{"formula": "NbCoCu4", "sg": "F-43m", "case": "-3% biaxial strain in the (001) plane", "xc": "DFT (PBEsol)", "volume [Å³/atom]": 11.7}
{"formula": "AlIrSrTi", "sg": "F-43m", "xc": "N12", "bulk modulus [GPa]": 111}
{"formula": "Ga2Ni4ScTa", "sg": "P-6m2", "xc": "MACE-MPA-0 (machine-learned potential)", "remark": "without LO-TO splitting", "top optical phonon [cm-1]": 249}
{"formula": "C6H12N2PdS4", "sg": "P-1", "case": "at p = 3 GPa", "xc": "EV93", "remark": "doubtful", "mean electron mass [m_e]": 1.49}
{"formula": "Cr4Sn", "sg": "I4/m", "xc": "r2SCAN meta-GGA", "remark": "doubtful: the reference from which the result counts may be unsound", "energy of formation [eV/atom]": 0.42}
{"formula": "Mn6O", "sg": "P-31m", "case": "-0.75% uniaxial strain along [11-20]", "xc": "DFT (PBEsol)", "volume [Å³/atom]": 9.8}
{"formula": "ordered Hf2.5Zr0.5ZnO", "sg": "Amm2", "case": "at p = 8 GPa", "xc": "DFT (PBEsol)", "volume [Å³/atom]": 15.2}
{"formula": "GaHfZn", "sg": "P63/mmc", "xc": "vdW-DF3-opt2", "remark": "doubtful: it includes the strain energy of another functional's geometry", "energy of formation [eV/atom]": -0.39}
{"formula": "CrNV2Zn", "sg": "P4/mmm", "xc": "DFT-LDA", "calculated band gap [eV]": 0.00}
{"formula": "Mg4Pt3Al", "sg": "P4/mmm", "case": "on the lattice of Mg4Pt3In", "xc": "r²SCAN-L", "density of states within about 0.2 eV of the Fermi level [states/eV per atom]": 0.328}
{"formula": "N2PY2", "sg": "I4/mmm", "xc": "HSE06 hybrid DFT", "energy of formation [eV/atom]": -0.56}
{"formula": "HfO3Sr", "sg": "Cmcm", "case": "+2% strain applied along the [100] axis", "xc": "HSEsol", "calculated smallest direct gap [eV]": 4.905, "observed": "HfO3Sr (Pnma): band gap = 6.1 eV (film, spectroscopic ellipsometry)"}